Computed values

trigonal Al2Bi4S9 (P-3c1); HSE06+D3; calculated smallest valence-to-conduction band separation at the same k-point 1.38 eV; density ρ 5.73 g/cm3; E_hull (compound itself excluded from the hull) 112 meV/atom
LiMg8Au6 (R-3), (10-11) surface; r²SCAN; specific surface energy 0.90 J/m^2
Cu2HgSnS4 (I-42m); r²SCAN; formation energy from the elements -0.39 eV per atom
monoclinic In2Ag2SiSe6 (Cc); derived from AMSET without the carriers' screening of phonons (r²SCAN's bands fitted to HSE06's, with spin-orbit coupling), and from the phonons' Boltzmann equation (r²SCAN+rVV10); figure of merit zT at 600 K and optimal electron doping, with κ_l scaled from its 300 K value 0.5
rhombohedral BaZrB2O6 (R-3c); DD-r²SCANH with spin-orbit coupling; E_g^dir − E_g (DD-r2SCANH) 0.00 eV
Lu3In5O12 (Ia-3d), (100) surface; r²SCAN; specific surface energy 1.13 J/m^2
tetragonal Ga2Zr2Mg (221) (P4/mbm); r²SCAN; specific surface energy 1.84 J/m^2
Y4C7 (P21/c); r²SCAN; bulk modulus K 118 GPa
Ta2Ni3S8 (Pbam); r²SCAN's bands fitted to HSE06's (with spin-orbit coupling); band-gap energy of the bands employed, from HSE06 with spin-orbit coupling (SOC) 1.08 eV
Tm2Mn2O7 (Fd-3m); r²SCAN (remark: 4f moments left out); largest atomic magnetic moment 2.57 μB; magnetic polarization J 0.59 T; FM stabilisation energy against the most favourable competing order 1 meV per magnetic atom [experimental value: saturation moment per atom 0.8636 μB (powder, 5 K, magnetization versus field)]
Mg3CdSe4 (P-43m); r²SCAN; cell volume per atom 26.9 Å^3/atom
orthorhombic HgBaS2 (Pmc2_1); r²SCANh; calculated VBM–CBM gap 2.00 eV
hexagonal Co6Si2B (P-62m); r²SCAN; resistivity scaling figure of merit ρ_0 × λ 21.6 10⁻¹⁶ Ω m²; minimum ρλ over the transport axes 8.3 10⁻¹⁶ Ω m²; worst-axis ρλ product 109.2 10⁻¹⁶ Ω m²; transport spin polarization (negative if minority spins dominate) 0.00 %
CaGe3Se4 (R3m); HSEsol; formation energy from the elements -0.70 eV per atom
YNi2Si2 (I4/mmm); r²SCAN+rVV10; total magnetic moment per atom 0.00 μ_B/atom
Ru2B3 (P63/mmc); GGA-PBEsol; resistivity ρ at 300 K 5.3 μΩ cm